Simulation summary

## KInCr2F6 (I422)
r2SCAN+U results
D_calc: 4.11 g/cm^3
decomposition energy (negative if stable): 89 meV per atom

## LiOH·H2O (P2, #3), compare: structure
PBE against the same structure results
E_PBE − E_PBE(lower structure in the trial's report): 122 meV per atom

## RaBa2Ac2Sb2Se3 (R3m, #160)
r2SCAN+rVV10 results
calculated minimum direct band gap: 0.60 eV

## Cs2BaF4 (Pnma, #62)
r2SCAN+rVV10 results
total magnetic moment per atom: 0.0 Bohr magnetons per atom

## Cs3CrF5 (P4/mbm, #127)
r2SCAN+U results
total magnetic moment per atom: 0.0 Bohr magnetons per atom

## Pr4Mn3GeO12 (P21)
r2SCAN+U results
volume per atom: 12 Å³/atom

## Ba2BiAt (I41/amd, #141)
r2SCAN+rVV10 results
volume per atom: 47 Å³/atom

## Pt5TlAs (P4/mmm, #123)
r2SCAN results
bulk modulus K: 201 GPa

## IrTe2Cl (Pca21)
HSE06 results
calculated VBM–CBM gap: 1.9 eV

## nickel manganite (Fdd2, #43)
r2SCAN+U+rVV10 results
volume per atom: 11 Å³/atom
measured: NiMn2O4 (Fd-3m): volume 10.77 Å³/atom (diffraction)

## PbFe2O4 (Ama2, #40)
r2SCAN+U results
ΔE_f: -1.6 eV per atom

## SiB2O5 (P-6, #174)
HSE06 results
calculated VBM–CBM gap: 7.6 eV

## LiAlGeO4 (Imma, #74)
r2SCAN results
calculated minimum direct band gap: 3.80 eV

## TmPt2Sn (P63/mmc, #194)
PBE results
remark: 4f levels left out
calculated VBM–CBM gap: 0.0 eV

## BaFe4O7 (P312, #149)
r2SCAN results
volume per atom: 13 Å³/atom
measured: BaFe4O7 (P63/m): volume 13.27 Å³/atom (diffraction)

## Y3Pt4Al7 (Immm, #71)
r2SCAN results
ΔE_f: -1.1 eV per atom